r²SCAN predicts that Sc3Pt4Al7 in C2/m has a formation energy of -1.0 eV/atom.
r²SCAN predicts that NdRuGe in P4/nmm has a shear modulus of 45 GPa and a Young's modulus of 114 GPa.
r²SCAN gives NbSiO4 in Pmmn a formation energy of -2.8 eV/atom.
RPBE predicts that K₂GeAs₂ (010) in Ibam has a RPBE molecular adsorption energy of CO₂ of -0.46 eV.
r²SCAN+rVV10 gives MgCN₂ in I-42d a ρ_calc of 1.98 g/cm3, an E_hull (compound itself excluded from the hull) of 113 meV per atom and a cohesive energy (E_coh) of 5.46 eV/atom.
r²SCAN gives Y₂Zn₇Al in P4mm a magnetic moment of 0.0 Bohr magnetons per atom.
HSE predicts that SrCaGe in Pnma has a theoretical minimum direct band gap of 0.86 eV.
r²SCAN gives SrPd₂Ag₃ (21-30) in P6/mmm a vacuum work function of 3.6 eV.
r²SCAN predicts that PrPt₂Zn₄ (201) in P4₂/mnm has a vacuum work function of 3.8 eV.
r²SCAN+rVV10 gives CaLa₂Bi₂ in I4/mmm a volume of 35 Å^3/atom.
a learned potential (on structures that it relaxed and DFT didn't) gives La₂HgO₄ in C2/m (ion: Cu, by: interstitial, directions: 1) a MLIP migration barrier of interstitial Cu along the lowest-energy path of 0.45 eV.
r²SCAN+rVV10 gives LiCaBr3 in P21/m a volume of 29 Å^3/atom.
r²SCAN+rVV10 predicts that Co₂PdNb₄S₁₂ in C2/m has a magnetic moment of 0.0 Bohr magnetons per atom.
r²SCAN+rVV10 predicts that Ba₂Zn₃ in Immm has a ρ_calc of 5.39 g/cm3, an E_hull (compound itself excluded from the hull) of -3 meV per atom, a cohesive energy (E_coh) of 2.11 eV/atom and a total density of states (TDOS) at EF of 0.55 per eV per atom.
r²SCAN predicts that Lu₄(Te₄O₁₀)(SO₄)₄ in P-1 has a ρ_calc of 5.27 g/cm3, an E_hull (compound itself excluded from the hull) of -8 meV per atom and a cohesive energy (E_coh) of 5.03 eV/atom.
r²SCAN+rVV10 predicts that the (331) surface of ScNbRu2 in Fm-3m has a vacuum work function of 4.0 eV.
r²SCAN+rVV10 predicts that Pt2InSe3 in P-3m1 has a volume of 21 Å^3/atom.
r²SCAN predicts that Zr₃GaN in Cmcm has a ρ_calc of 6.92 g/cm3, an E_hull (compound itself excluded from the hull) of -61 meV per atom, a cohesive energy (E_coh) of 6.12 eV/atom and a total density of states (TDOS) at EF of 0.52 per eV per atom.
r²SCAN gives MgZn3O4 in Pmn21 a ρ_calc of 5.00 g/cm3, an E_hull (compound itself excluded from the hull) of 24 meV per atom and a cohesive energy (E_coh) of 4.13 eV/atom.
r²SCAN predicts that Hf₆Ir₇Al₁₆ in Fm-3m has a magnetic moment of 0.0 Bohr magnetons per atom.
r²SCAN+rVV10 predicts that PbSn₃Te₄ (100) in Pm-3m has a surface energy σ of 0.3 J/m2.
r²SCAN predicts that CaGaP (001) in P4/nmm has a vacuum work function of 3.9 eV.
r²SCAN gives a neutral Mn vacancy in Mn6AlSi in P4/mmm (Mn-rich) an E_f of 1.5 eV.
In experiments on CuSe (P63/mmc), the volume is 19.31 Å³/atom (diffraction). GGA-PBEsol predicts that orthorhombic CuSe has a volume of 19 Å^3/atom.
r²SCAN predicts that a dilute Pd solute in Ti5Si4 in P41212 has a Pd solution enthalpy of -0.35 eV, an E_sol(Pd) at the solubility limit of 0.67 eV and a ΔV per Pd atom of -2.8 Å^3.
an optimally tuned hybrid with spin-orbit coupling predicts that Ca₃UO₆ in R-3 has a theoretical VBM–CBM gap of 4.8 eV.
r²SCAN gives boron in an interstitial position (Bᵢ) in BaNb₇O₉ in P4/mmm an interstitial boron binding energy of 0.17 eV, a relaxation volume Ω_rel of an interstitial boron atom of 8.3 Å^3 and a Δμ_tot of the cell upon incorporation of a single B atom of 0.00 μ_B.
NEVPT2 gives La₂MgTiO₆ in P2₁/c a Ni²⁺ ³A_2 → ³T_2 transition energy of 1.104 eV, a ³T1(F) crystal-field transition energy of divalent nickel of 1.86 eV and a Ni²⁺ ³A_2 → ³T_1(P) transition energy of 3.43 eV.
r²SCAN predicts that CdBeSe₂ (010) in Pna2₁ has a valence band maximum below the vacuum level of 6.1 eV.
r²SCAN+rVV10 predicts that RbCN₃H₄ in Pnma has a bulk modulus of 28 GPa.
r²SCAN+rVV10, with faces that a learned potential relaxed and DFT didn't predicts that rhombohedral BiFeO3 in R3c has a nanoparticle formation energy ΔEf at a size of 5 nm, using slab models relaxed only with a machine-learned interatomic potential of -1.442 eV/atom.
G0W0 from r²SCAN, before the exciton gives La₃YO₆ in R-3 a theoretical G₀W₀ quasiparticle gap (excitonic effects neglected) of 6.16 eV.